RuCoNiAl6 (space group P3m1, #156) was studied in SevenNet-l3i5 (machine-learned potential), where its atomic volume equals 15.5 Å3/atom. β-Sn3N4 was studied in PET-MAD-S 1.6 (machine-learned potential), where its C44 equals 30.81 GPa, its Hill-averaged Poisson ratio equals 0.371, its empirical-model Hv equals 4.964 GPa, its longitudinal wave speed c_L in a polycrystal equals 5.242 km/s, its transverse wave speed c_T in a polycrystalline solid equals 2.373 km/s and its θ_D from elastic constants equals 311.4 K. In the lab, Sn3N4 (γ, spinel, Fd-3m) shows a Vickers hardness of 11 GPa. Within GGA-PBE, cubic perovskite LaAlO3 ((001)-plane biaxial strain: +2%) is found to have a total energy per atom referenced to zero strain of 9.140 meV/atom and a ⟨σ_∥⟩ (tension positive) of 6.567 GPa. wurtzite InAs was studied in GFN1-xTB (tight binding) (remark: without LO-TO splitting), where its ω_max(Γ) equals 232 cm⁻¹. Experimentally, InAs (P63mc) has a highest zone-centre phonon of 217.2 cm⁻¹ (nanostructure, 78 K, Raman scattering). Ag2CuSn (space group Pmm2) (+2% biaxial strain in the (001) plane, other dimensions held) was studied in LDA (remark: doubtful: the k-mesh, or the interpolation on it, may be too coarse), where its DOS near E_F (about ±0.2 eV) equals 0.278 states/eV per atom. Within GGA-PBEsol, SrCdZnAs2 (space group P3m1) (+1% biaxial strain in the (0001) plane) is found to have an atomic volume of 23.8 Å3/atom. Within GW (G0W0 from PBE), CsRbHfF6 (space group P3m1, #156) is found to have a calculated E_gap of 10.70 eV. WVSe4 (space group P-6m2, #187) (-1.5% uniaxial deformation along [1-100]) was studied in PBE+D3(BJ), where its DOS near E_F (about ±0.2 eV) equals 0.263 states/eV per atom, its degree of spin polarisation around E_F equals -25.19 %, its largest local magnetic moment (spin contribution) equals 0.829 μ_B, its total energy per atom referenced to zero strain equals 2.347 meV/atom and its uniaxial stress σ (positive in tension) equals -2.503 GPa. Within SCAN, AlBiFe2O6 (space group R3) (-0.75% uniaxial strain along [0001]) is found to have a harmonic mean of the directional hole effective masses of 1.332 m_0 and a largest local magnetic moment (spin contribution) of 3.967 μ_B. Within GW (G0W0 from PBE), Y3AlO6 (space group R3) is found to have a calculated E_gap of 6.20 eV. LiCu2 (space group P-3m1) was studied in PBEsol+D3(BJ) (remark: doubtful: it includes the strain energy of another functional's geometry), where its formation energy equals 0.01 eV per atom. Within LDA, IrAu (space group Pm-3m, #221) (remark: doubtful) is found to have an atomic volume of 15.2 Å3/atom. ordered W0.5Mo0.5N (space group P6_3/mmc, #194) (+1.5% uniaxial deformation along [0001]) was studied in GGA-PBEsol, where its mean lateral strain ε_lat equals -0.380 %. Within PET-MAD-S 1.6 (machine-learned potential), ordered AlP0.25Sb0.75 (space group P-4m2, #115) (remark: without LO-TO splitting) is found to have an ω_max(Γ) of 387 cm⁻¹. Within GGA-PBE, Li2CSe3 (space group C2/m) (remark: doubtful: the gap is so narrow that the bands may be inverted) is found to have a harmonic mean of the directional hole effective masses of 0.741 m_0. Within SevenNet-0 (machine-learned potential), ordered CuGa0.5Al0.5O2 (space group P-3m1, #164) is found to have a Voigt–Reuss–Hill shear modulus of 56.79 GPa, an isotropic Young's modulus in the Voigt–Reuss–Hill (VRH) scheme of 152.8 GPa, a C11 of 237.3 GPa, a C12 of 86.61 GPa, a C13 of 103.2 GPa and a C33 of 507.8 GPa.